DFT results

formula, symmetry, system, functional, remark, result, observed
ordered W0.25Mo0.75, Cmmm, -, DFT (PBE), -, electronic density of states near the Fermi level (within about 0.2 eV) 0.578 states/eV per atom; Fermi velocity averaged over the Fermi surface 7.397 10⁵ m/s, -
AlGa3In2N6, P3m1, "Ti dopant on an Al site, 1 of 4 replaced", DFT (PBE), -, substitution energy E_sub 0.34 eV, -
ordered CdSe0.5Te0.5(11-20) slab, P3m1, 9.1 Å thick film, WC, -, E_vac − E_CBM 3.93 eV, -
Li2SbNbO6, R3, -, DFT (PBEsol), -, lattice parameter a 5.137 Å; cell length c 13.69 Å, -
NiCoFe(001) slab, P2/m, 12.2 Å thick film, DFT (PBE), -, surface energy σ 2.35 J m-2, -
Sn2GeSi, R3m, "(11-20) surface, 4.3 Å film, hydrogen-capped", hybrid DFT (HSE06), -, theoretical Eg (direct) 2.617 eV, -
CsCl-type cesium bromide, -, -, revPBE, -, me* 0.31 m_0, -
calcium sulfite, Pnma, -, MACE-MPA-0 (machine-learned potential), -, volume per atom 14.3 Å^3/atom, -
SnPb5S4Se2, P2/m, "neutral S-on-Pb antisite (site 3 of 3), 24-atom cell, from the pure elements", AM05, doubtful: it includes the strain energy of another functional's geometry, E_f 2.86 eV, -
ordered Hf0.5Ti0.5Si2, Amm2, "neutral Ti vacancy, periodic cell with 30 atoms", DFT (r2SCAN), -, electronic density of states near the Fermi level (within about 0.4 eV) 0.225 states/eV per atom, -
ordered Ta0.5Nb0.5C, P-6m2, -, DFT (r2SCAN), -, electronic density of states near the Fermi level (within about 0.2 eV) 0.770 states/eV per atom; Fermi velocity averaged over the Fermi surface 3.524 10⁵ m/s, -
Ge2COS, Cc, -, MACE-MPA-0 (machine-learned potential), -, formation energy from the elements -0.21 eV atom⁻¹, -
ordered Cs0.25Rb0.75H, Pm-3m, -, DFT (PBEsol), -, ρ_calc 2.982 g/cc; mean nearest-neighbour distance 3.014 Å; lattice parameter a 6.028 Å; mean interatomic distance between rubidium and its 6 nearest neighbouring atoms 3.014 Å; mean interatomic distance between cesium and its 6 nearest neighbouring atoms 3.014 Å, -
ordered W0.5Mo0.5O3, Pm, -, rev-vdW-DF2, doubtful, me* 0.75 m_0, -
D023 ZrAl3, I4/mmm, "Ta substituting for Zr, 12.5% Ta", SCAN, -, electronic density of states near the Fermi level (within about 0.4 eV) 0.265 states/eV per atom, -
Sn2GeSiN4, Pma2, -, SevenNet-0 (machine-learned potential), -, volume per atom 13.8 Å^3/atom, -
BiMnSbTe4, R3m, -, SCAN, doubtful: it includes the strain energy of another functional's geometry, formation energy from the elements -0.21 eV atom⁻¹, -
CrF2, P21/c, "O substituting for F, under -1.2% of biaxial strain in the (100) plane, 6.25% O", DFT (PBEsol), -, lattice parameter a 3.451 Å; length of lattice vector b 4.615 Å; cell length c 5.445 Å; ⟨d⟩ from the doped site to its 2 NNs 1.932 Å; change in cell volume per atom -4.264 %, -
bismuth tellurochloride, P63mc, "(0001) biaxial strain ε∥ = -1%, ordered-cell indexing", r2SCAN+rVV10, -, theoretical maximum gap around the Fermi energy 1.537 eV; theoretical energy gap between occupied and unoccupied states 1.537 eV, "unstrained BiTeCl (polar hexagonal layered, P63mc): band gap = 0.7 eV (optical spectroscopy)"
Pd2Pt2GeSi3, Pm, "Bi dopant on a Si site (site 3 of 3), doped with 8.33% bismuth, biaxially strained by -1.6% in the ordered crystal's own (001) plane", DFT (PBE), -, electronic density of states near the Fermi level (within about 0.4 eV) 0.319 states/eV per atom, -
yttrium monochloride, -, "S dopant on a Cl site in a sheet, 25% S doping", DFT (PBE), doubtful, WF 4.02 eV, -
ordered NiGe0.5Si0.5(010) slab, P21/m, 5.1 Å thick film, PET-OMat-S (machine-learned potential), -, surface energy σ 1.46 J m-2, -
zincblende Si0.5Ge0.5(110) slab, -, 9.8 Å layer with hydrogen surface passivation, HSE06@PBE, -, theoretical Eg (direct) 1.670 eV, -
CdMg3O4, Pm, -, MACE-MPA-0 (machine-learned potential), -, formation energy from the elements -2.34 eV atom⁻¹, -
CuNiCo(100) slab, Imm2, 3.7 Å thick film, optB88-vdW, -, WF 4.24 eV, -
Au2O3, Fdd2, "N substituting for O (2-fold site), 5.56% N", DFT (PBE), -, lattice parameter a 10.63 Å; length of lattice vector b 12.99 Å; cell length c 4.050 Å; ⟨d⟩ from the doped site to its 2 NNs 1.962 Å; change in cell volume per atom 0.489 %, -
ordered In0.25Ga0.75Se, P3m1, -, PET-OMAD-S+D3(BJ) (machine-learned potential), -, volume per atom 24.0 Å^3/atom, -
WC-type chromium monocarbide(11-20) slab, P-6m2, 8.0 Å thick film, MACE-MPA-0 (machine-learned potential), -, surface energy σ 2.83 J m-2, -
ordered RuGe0.5Si0.5, P21, "neutral C interstitial, periodic cell with 32 atoms", DFT (PBE), -, maximum atomic displacement in the host lattice 0.428 Å, -
full-Heusler AlMn2V(110) slab, -, 4.1 Å thick film, DFT (r2SCAN), doubtful, total magnetic moment per atom 0.92 μ_B/atom, -
Co3RuSi8, Pm-3m, -, GFN1-xTB (tight binding), -, GH 21.10 GPa; isotropic Young's modulus in the Voigt–Reuss–Hill (VRH) scheme 60.57 GPa; second-order elastic constant C11 169.8 GPa; second-order elastic constant C12 150.2 GPa; second-order elastic constant C44 35.03 GPa; ω_max(Γ) of the simulation cell 377.2 cm⁻¹, -
ordered Ga0.5Al0.5N(11-20) slab, R3m, 4.7 Å thick film, HSE06@PBE, -, E_vac − E_CBM 3.62 eV, -